First-principles data

1. orthorhombic KRbS in Pnma, orthorhombic, (010) surface plane, slab thickness = 9.9 Å: DFT-LDA calculated lowest direct bandgap 1.841 eV
2. cubic TlKCl2 in Fm-3m, cubic, (110) surface plane, slab thickness = 10.6 Å: WC calculated lowest direct bandgap 3.681 eV
3. monoclinic ordered PtSe1.5Te0.5 in Pm, monoclinic, two-dimensional (2D) nanosheet, thickness 1 layer: rVV10 calculated lowest direct bandgap 0.938 eV
4. monoclinic BiAgBaTe3 in P2_1/m, monoclinic: HISS calculated lowest direct bandgap 1.563 eV
5. Mo2S3Te in Pmc21, sheet, 2 layers: GLLB-SC calculated lowest direct bandgap 0.800 eV
6. orthorhombic Bi2PdCs2 in Cmcm, orthorhombic, (010) surface plane, slab thickness = 15.1 Å: HSE12 calculated lowest direct bandgap 1.435 eV
7. monoclinic HgNaSe in C2/m, monoclinic, (010) surface plane, slab thickness = 10.7 Å: HSE12 calculated lowest direct bandgap 2.801 eV
8. tetragonal HgAg2GeSe4 in I-42m, tetragonal, (100) surface plane, slab thickness = 14.7 Å: vdW-DF-C09 calculated lowest direct bandgap 0.524 eV
9. trigonal SnHgSe in P3m1, trigonal, (11-20) surface plane, slab thickness = 6.2 Å: hybrid DFT (HSE06) calculated lowest direct bandgap 1.784 eV
10. monoclinic TeSe2 in C2/m, monoclinic, two-dimensional (2D) nanosheet, thickness of 3 layers: r2SCAN+rVV10 calculated lowest direct bandgap 1.314 eV
11. orthorhombic PbTe2 in Pnnm, orthorhombic, (001) surface plane, slab thickness = 9.5 Å: SCAN calculated lowest direct bandgap 0.786 eV
12. tetragonal Cd3BeS4 in I-42m, tetragonal, (100) surface plane, slab thickness = 8.4 Å: hybrid DFT (HSE06) calculated lowest direct bandgap 1.627 eV
13. NaCN4H3O in Pmma: MS1 calculated lowest direct bandgap 5.144 eV
14. monoclinic SnPdSe4 in C2/m, monoclinic, two-dimensional (2D) nanosheet, thickness of 2 layers: HSE06+D3 calculated lowest direct bandgap 1.395 eV
15. rhombohedral ordered In0.6Ga0.4P0.8Sb0.2 in R3m, rhombohedral, (11-20) surface plane, slab thickness = 6.2 Å: PBEsol+D3 calculated lowest direct bandgap 0.472 eV
16. tetragonal ordered Sr0.8Ca0.2S in I4/mmm, tetragonal: r2SCAN+rVV10 calculated lowest direct bandgap 2.868 eV
17. AgGa2AsSe2 in I-4m2, (100) surface, 10.0 Å film: HSE12 calculated lowest direct bandgap 0.318 eV
18. monoclinic Al3LaO6 in C2/c, monoclinic, (001) surface plane, slab thickness = 10.9 Å: hybrid DFT (HSE06) calculated lowest direct bandgap 5.202 eV
19. monoclinic InLiSi2O6 in C2/c, monoclinic, (001) surface plane, slab thickness = 10.1 Å: hybrid DFT (HSE06) calculated lowest direct bandgap 3.459 eV
20. monoclinic Ag2MgSiSSe3 in Cm, monoclinic: N12-SX calculated lowest direct bandgap 2.064 eV, hole effective mass (harmonic mean over directions) 0.822 m₀
21. monoclinic AgBO2 in C2/c, monoclinic, (001) surface plane, slab thickness = 5.7 Å: GW (G₀W₀@r2SCAN) calculated lowest direct bandgap 5.559 eV
22. ZnInPS in R3m: DFT (PBEsol) calculated lowest direct bandgap 0.706 eV
23. trigonal PtSn2Se6 in P-31m, trigonal, two-dimensional (2D) nanosheet, thickness of 2 layers: HSEsol calculated lowest direct bandgap 1.893 eV
24. post-perovskite MgGeO3 in Cmcm, orthorhombic, (110) surface plane, slab thickness = 10.8 Å: DFT-LDA calculated lowest direct bandgap 2.139 eV; vs expt.: bulk MgGeO3 (Pbca): optical gap = 5.68 eV (polycrystal, 295 K, diffuse reflectance)
25. monoclinic In6P5As in C2, monoclinic, (100) surface plane, slab thickness = 6.3 Å: hybrid DFT (HSE06) calculated lowest direct bandgap 1.150 eV
26. monoclinic HgAg2SiSeTe3 in Cm, monoclinic: hybrid DFT (HSE06) calculated lowest direct bandgap 0.852 eV
27. orthorhombic GaO in Immm, orthorhombic, (010) surface plane, slab thickness = 9.9 Å: DFT (PBEsol) calculated lowest direct bandgap 2.008 eV
28. In2ZrSe3 in P21/m, sheet, 2 layers: hybrid DFT (HSE06) calculated lowest direct bandgap 0.464 eV
29. LiLa2O3H in Immm, (010) surface, 7.5 Å film: hybrid DFT (HSE06) calculated lowest direct bandgap 3.935 eV
30. ZrSnSe4 in P21/m, sheet, 1 layer: r2SCAN+D3(BJ) calculated lowest direct bandgap 1.282 eV
31. BaMgO2 in Pnma, (010) surface, 8.7 Å film: WC calculated lowest direct bandgap 2.468 eV
32. Al2Te5 in C2/m, sheet, 3 layers: HSE06+D3 calculated lowest direct bandgap 1.853 eV